Calculated properties

* Y2AuZn (Pmma): DFT (PBEsol) volume per atom 22.1 Å³/atom
* Ba2Au2GaSn (Pmc21), 1 + 1 superlattice: HISS volume per atom 28.2 Å³/atom
* chalcopyrite MgGeSb2: r2SCAN meta-GGA volume per atom 31.4 Å³/atom
* CoF2 (P42/mnm): r2SCAN meta-GGA volume per atom 11.5 Å³/atom [observed: volume = 11.68 Å³/atom (293 K, diffraction)]
* TiPdAu (Cmmm), 1 + 1 superlattice: SevenNet-0 (machine-learned potential) volume per atom 16.5 Å³/atom
* Cu3Ru3Ir2 (P-3m1), 2 + 2 superlattice: DFT (PBEsol) volume per atom 13.0 Å³/atom
* Ni2Pd2GeSi (P4mm), 1 + 1 superlattice: MACE-MPA-0 (machine-learned potential) volume per atom 14.7 Å³/atom
* CoNiAu2Cu2In2 (P-4m2), 1 + 1 superlattice: r2SCAN meta-GGA (remark: not the ground state) volume per atom 15.1 Å³/atom
* NbFeCo4 (F-43m): PET-OMat-S (machine-learned potential) volume per atom 12.2 Å³/atom
* Mg2ZrTiO6 (R3), 1 + 1 superlattice: rigid-ion Morse (force field) volume per atom 11.0 Å³/atom
* YLuLa6O2 (Pmma), 2 + 2 superlattice: r2SCAN meta-GGA volume per atom 27.7 Å³/atom
* InAl2NP2 (P3m1): PET-MAD-S 1.6 (machine-learned potential) volume per atom 18.6 Å³/atom